Simulation summary

When Ga2Au3PdCa2 [P3m1] is calculated with r²SCAN, the volume is 20.2 Å^3/atom.
When RuZrTi2N4 [P-6m2] (at 3 GPa) is calculated with r2SCAN+SOC, the volume is 10.4 Å^3/atom.
We ran MACE-MPA-0 (machine-learned potential) on corundum-type Mg4Ta2O9 [P-3c1] (P-3c1 order with 50% unlike pairs) and found that its volume is 11.2 Å^3/atom. As measured, Mg4Ta2O9 (P-3c1) has a volume of 10.82 Å³/atom (diffraction).
We ran GGA-PBEsol on Hg3Ni6V2Ta [Cmmm] and found that its volume is 13.8 Å^3/atom.
We ran GGA-PBEsol on 21H-SiC [P3m1] and found that its volume is 10.3 Å^3/atom. As measured, SiC (R3m) has a volume of 10.35 Å³/atom (diffraction).
When Ti2WSn [Cmcm] is calculated with r²SCAN, the volume is 17.2 Å^3/atom.
When hexagonal HgO (+1.5% biaxial strain in the (10-10) plane) is calculated with r2SCAN+D3(BJ), the volume is 16.5 Å^3/atom. In experiments on unstrained HgO (Imm2), the volume is 16.13 Å³/atom (diffraction).
When Ga4Cu2VZr [P4mm] is calculated with GGA-PBEsol, the volume is 14.9 Å^3/atom.
When beta′-MoO3 (at 4.5 GPa) is calculated with GGA-PBEsol, the volume is 12.0 Å^3/atom. In the lab, MoO3 (P21/c) at ambient pressure shows a volume of 13.34 Å³/atom (diffraction).
When HfCe2O6 [P-3m1] (-1% uniaxial strain along [0001]) is calculated with LAK, the volume is 12.8 Å^3/atom.
When μ-Co6Nb7 (+2% uniaxial strain along [1-100]) is calculated with GGA-PBEsol, the volume is 13.9 Å^3/atom.
We ran SCAN on Al2Ru [I4/mmm] (-0.75% biaxial strain in the (100) plane) and found that its volume is 13.4 Å^3/atom.